DFT results

[r2SCAN+rVV10] tetragonal Mn₂LiRbAs₂ (P4/nmm): maximum local moment m_max = 4.05 μB, magnetisation μ0M = 0.00 T, energy change from FM to the most stable non-FM ordering = -396 meV per magnetic atom
[PBE] BaNiFeF7 (Imma): maximum local moment m_max = 3.80 μB, magnetisation μ0M = 0.22 T
[r2SCAN+U] monoclinic lithium manganese(III) oxide (P2₁/c): maximum local moment m_max = 3.37 μB, magnetisation μ0M = 0.00 T, energy change from FM to the most stable non-FM ordering = -19.4 meV per magnetic atom [measured: LiMnO2 (Pmmn): ordered moment = 3.69 μB (for Mn, 11 K, neutron powder diffraction)]
[PBE] K2NiPdF6 (I4/m): maximum local moment m_max = 1.39 μB, magnetisation μ0M = 0.00 T
[r2SCAN+U] orthorhombic Fe₂BiCsO₅ (Pmc2₁): maximum local moment m_max = 3.68 μB, magnetisation μ0M = 0.00 T, energy change from FM to the most stable non-FM ordering = -263 meV per magnetic atom
[r2SCAN] monoclinic Ir₂CdNaO₆ (C2/m): maximum local moment m_max = 0.65 μB, magnetisation μ0M = 0.24 T, abs(P(EF)) = 96 %, energy change from FM to the most stable non-FM ordering = 0.0 meV per magnetic atom
[r2SCAN] orthorhombic Tl₂PdEu (Cmcm): maximum local moment m_max = 6.85 μB, magnetisation μ0M = 0.83 T, abs(P(EF)) = 28 %, energy change from FM to the most stable non-FM ordering = 2 meV per magnetic atom
[r2SCAN] tetragonal PdMn₂H₂ (I4/mmm): maximum local moment m_max = 3.24 μB, magnetisation μ0M = 0.00 T, abs(P(EF)) = 0.0 %, energy change from FM to the most stable non-FM ordering = -27 meV per magnetic atom